According to r²SCAN+D3(BJ), LaGaO3 [Pm-3m] has a calculated lowest direct band-gap energy E_dir of 4.138 eV. Experiment gives LaGaO3 (Pnma) a band gap of 4.4 eV.
According to GGA-PBEsol, As2In3NaSe2 [#115] has a calculated lowest direct band-gap energy E_dir of 0.208 eV.